First-principles data

crystal  symmetry  case  functional  remark  result  measured
Al₂CO  P4̄m2  +2% biaxial strain in the (001) plane  PBEsol  -  frequency of the lowest Γ-point optical mode (negative values denote imaginary frequencies) 308.3 cm-1; orientation-averaged phonon thermal conductivity at 300 K 49.25 W/(m·K); phonon thermal conductivity perpendicular to the c-axis at 300 K 56.16 W/(m·K); κ_L,c(300 K) 35.43 W/(m·K); isotopically pure lattice thermal conductivity κ_pure at 300 K, averaged over x, y and z 49.34 W/(m·K)  -
Co₄Fe₃Ge  P4/mmm  -  LDA  doubtful: it includes the strain energy of another functional's geometry  ΔH_f -0.03 eV/atom  -
Sn₃ScC₃N  Pm  -  HSE06  -  calculated density 5.998 g/cm3; avg. NN distance r_NN 2.145 Å; unit-cell edge length a 5.698 Å; cell parameter along the b axis 3.563 Å; lattice constant c 6.153 Å; conventional unit cell angle β 90.27 °  -
Al₃N₂P  I4̄m2  -  PBEsol  -  average volume per atom 13.2 Å³/atom  -
ZnNbSc₂  P4/mmm  -  mBEEF  -  density of states within about 0.2 eV of the Fermi energy 0.806 states/eV per atom; ⟨v_F⟩ 3.205 10⁵ m/s  -
InCuAgY  Imm2  -  HSE06  -  density of states within about 0.4 eV of the Fermi energy 0.279 states/eV per atom  -
Cu₂Au₃V  P4/mmm  -  LDA  not the ground state; doubtful  ΔH_f -0.03 eV/atom  -
Cu₅Y  F4̄3m  -  PBEsol  -  average volume per atom 13.9 Å³/atom  Cu5Y (P6/mmm): volume = 14.81 Å³/atom (diffraction)
InGaBi2  I-42d  -  PET-OMat-S (machine-learned potential)  -  average volume per atom 37.0 Å³/atom  -
Al₆P₂As₃Sb  Pmm2  -  PBEsol  -  bulk modulus K 73 GPa  -
K5RbTe2F2  I4/mmm  -  HSE06  -  calculated band-gap energy 3.26 eV  -
B₃AlP₃As  Amm2  -  GFN1-xTB (tight binding)  without LO-TO splitting  highest optical phonon frequency at Γ 701 cm-1  -
ordered InP₀.₅As₀.₅  C2/m  -  TM  doubtful  CBM effective mass 0.18 m_e  -
CuBa₂O₃  Immm  +1% uniaxial strain along [001]  r2SCAN  -  d_max from Cu to its first coordination shell 2.053 Å; average transverse strain -0.316 %  -
Sc2HfGa  P4/mmm  -  HSEsol  without LO-TO splitting  highest optical phonon frequency at Γ 212 cm-1  -
LiGeNO  Pmmn  -  r²SCAN+D3(BJ)  -  average volume per atom 8.5 Å³/atom  -